First-principles data

Formula  Space group  System  Method  Volume [Å³ per atom]  expt.
tungstic oxide  Cmcm  uniaxial strain ε = -3% along [100]  r²SCAN  14  unstrained WO3 (P21/c): volume = 13.24 Å³/atom (diffraction)
WMoS3Se  P3m1  +0.5% biaxial strain parallel to (0001)  PBE+D3(BJ)  18  -